With PBEsol, we obtain for CsCdCoH6 (#149) a conduction-band effective mass of 0.95 m0.
With MACE-MPA-0 (machine-learned potential), we obtain for Ba2TaTiO6 (P4/mmm) a mean atomic volume of 13.8 Å^3/atom.
With evGW0@r²SCAN, we obtain for TiN2O6F2 (#164) a computed E_g (direct) of 3.594 eV.
With SevenNet-0 (machine-learned potential), we obtain for NaSc2BiO6 (#146) a Voigt–Reuss–Hill shear modulus of 47.60 GPa, a VRH-averaged elastic modulus E of 124.8 GPa, an elastic tensor component C11 of 188.0 GPa, an elastic tensor component C12 of 94.41 GPa, an elastic tensor component C13 of 69.87 GPa and an elastic tensor component C33 of 157.8 GPa.
With HSE12, we obtain for Li2NiBr5 (Cm) a computed E_gap of 1.10 eV.
Calculations on CuCo2Al3 (#139) with EAM (force field) yield a frequency of the lowest Γ-point optical mode (negative values denote imaginary frequencies) of 63.50 cm-1.
With r²SCAN+SOC, we obtain for CuMg5 (#123) (remark: doubtful) an electronic density of states near the Fermi level (within about 0.2 eV) of 0.333 states/eV per atom.
With PBEsol, we obtain for Hf4TeS (#187) (P-6m2 chemical order, 0% hetero-pairs) a computed E_gap of 0.00 eV.
With MACE-MPA-0 (machine-learned potential), we obtain for MoFeIr2 (#123) a formation enthalpy of -0.18 eV per atom.
With PBEsol, we obtain for Mg2MnSe3 (#44) (uud state) a highest spin magnetic moment among all atomic sites of 4.207 Bohr magnetons and an energy relative to the ferromagnetically initialized state of -50.75 meV per Mn atom.
Calculations on Bi2Te3-type indium(III) telluride (uniaxial strain ε = +1.5% along [11-20]) with HSE06+D3(BJ) yield a mean atomic volume of 29.1 Å^3/atom. In the lab, unstrained In2Te3 (F-43m) shows a volume of 35.18 Å³/atom (diffraction).
Calculations on Ba2SrPbS4 (#10) (lattice fixed to that of Ba2SrCaS4) with PBEsol (remark: doubtful) yield a conduction-band effective mass of 0.45 m0.
Calculations on TiRu2MoN4 (P-3m1) (at 6 GPa) with mBEEF yield an electronic density of states near the Fermi level (within about 0.2 eV) of 0.826 states/eV per atom.
Calculations on copper molybdate-III ((001)-plane biaxial strain: -2%) with PBEsol (remark: doubtful) yield a mean atomic volume of 10.7 Å^3/atom. Measurements on unstrained CuMoO4 (P-1) find a volume of 11.13 Å³/atom (diffraction).
With MEAM (force field), we obtain for MnCoNi2 (Pmmm) (-1.5% biaxial strain in the (001) plane) a mean atomic volume of 11.1 Å^3/atom.
Calculations on KRuO3 (#14) ((001)-plane biaxial strain: -0.5%) with r2SCAN yield a net magnetization of 0.20 μB/atom.